Calculated properties

Hf2Mo2CN3 (P-6m2), -1.5% uniaxial strain along [11-20] / DFT-PBEsol / volume per atom 10.8 Å³ per atom
TiNb2CN2 (I4mm, tetragonal), +4.5% shear strain between [001] and [100] / WC / density of electronic states g(E) within roughly 0.2 eV on either side of the Fermi level 0.409 states/eV per atom
2H-silicon, +0.5% uniaxial strain along [1-100] / PET-OMat-S (machine-learned potential) (remark: without LO-TO splitting) / top zone-centre optical mode 505 1/cm; vs lab value: unstrained Si (4-layer polytype, P63/mmc): highest zone-centre phonon 516 cm⁻¹ (powder, Raman at room temperature)
lonsdaleite (carbon) (P6_3/mmc, hexagonal), at 2 GPa / DFT-PBEsol / lattice constant a 2.497 Å / c 4.158 Å / ρ 3.553 g/cm^3 / avg. NN distance r_NN 1.534 Å / d_min(C–first shell) 1.534 Å / maximum first-shell C–neighbour separation r_max 1.556 Å; vs lab value: C (P63/mmc) at ambient pressure: a = 2.518, c = 4.178 Å (polycrystal, XRD); C (hexagonal, P63/mmc) at ambient pressure: density 2.26 g/cm³ (293 K)
Ru3Co (Imm2), -3% uniaxial strain along [010] / PET-OMat-S (machine-learned potential) / ΔE vs. the undeformed cell 16.47 meV per atom / uniaxial stress σ (positive in tension) -13.49 GPa
A7 antimony / DFT (r2SCAN) / volume per atom 31.5 Å³ per atom; vs lab value: volume 29.99 Å³/atom (78 K, diffraction)
TaSi5C6 (Pm) / GFN1-xTB (tight binding) (remark: without LO-TO splitting) / top zone-centre optical mode 788 1/cm
TiWSi4 (Amm2), -3.6% uniaxial strain along [001] / DFT (r2SCAN) / volume per atom 13.7 Å³ per atom